compound	space group	system	method	remark	result	experimental value
MoSeTe	P6_3mc	nanosheet, 3L	rev-vdW-DF2	doubtful	conduction band minimum below the vacuum level 5.5 eV	-
CrFeO3	R32	-	GGA-PBE	-	calculated width of the largest electronic gap close to EF 0.441 eV; calculated energy gap between occupied and unoccupied states 0.441 eV	CrFeO3 (alloy, R-3c): band gap = 1.67 eV (diffuse reflectance at room temperature)
wurtzite InSb	P6_3mc	(11-20) face, 9.2 Å thick	PET-OMAD-S (machine-learned potential)	-	surface energy σ 0.4 J/m²	-
bcc Ba	-	substitutional lanthanum, on 1 of 32 sublattice sites	optB88-vdW	-	density of states N(E) averaged over approximately EF ± 0.4 eV 1.107 states/eV per atom	-
ordered Si0.5Ge0.5	Pmma	(100) face, hydrogen-terminated film, 5.9 Å thick	PET-OMAD-S (machine-learned potential)	-	γ (relative to bulk and molecular H2) 0.218 J/m²	-
F6TiTl2	P-3m1	(11-20) face, 11.8 Å thick	HSE03	-	valence band maximum below the vacuum level 8.3 eV	-
NiSi2	Fm-3m	(111) face, 9.4 Å thick	GGA-PBE	-	average distance from each atom to its closest neighbor 2.328 Å; extent of the slab's atomic coordinates along the surface normal 7.595 Å; minimum nearest-neighbour distance 2.317 Å	-
6H-SiC	P63mc	neutral C vacancy (site 3 of 3), 48-atom cell	PBE0@PBE	doubtful: the step to a band edge, which was taken from another method's bands, may not hold here	calculated energy gap between occupied and unoccupied states 0.816 eV	-
ordered Al2Sn0.5Ge0.5SiO7	Cm	-	MACE-MPA-0 (machine-learned potential)	-	volume 11 Å^3/atom	-
As2BaCu2	I4/mmm	(101) face, 11.8 Å thick	GGA-PBE	-	work function φ 4.4 eV	-
Br2Pb	Cmce	nanosheet, 4L	rev-vdW-DF2	-	energy of cleavage 0.2 J/m²	-
CaN2	I4/mmm	phosphorus at the nitrogen position, on 1 of 16 sublattice sites	LAK	doubtful: it includes the strain energy of another functional's geometry	ΔE_sub 1.0 eV	-
Cu	Fm-3m	neutral H interstitial, 27-atom cell	PBE+D3	-	density of states N(E) averaged over approximately EF ± 0.4 eV 0.284 states/eV per atom	-
Br2LaZr	R3m	-	PBE+D3(BJ)	-	lattice parameter a 3.689 Å; c 29.36 Å; crystallographic density Dx 5.616 g/cm³; average distance from each atom to its closest neighbor 2.912 Å; mean layer spacing 9.785 Å	-
BGaN2	R3m	-	GGA-PBEsol	-	εs 11	-
HfSi6Ta2	C222	(001) face, 13.3 Å thick	GGA-PBEsol	-	average distance from each atom to its closest neighbor 2.578 Å; extent of the slab's atomic coordinates along the surface normal 11.21 Å; minimum nearest-neighbour distance 2.549 Å	-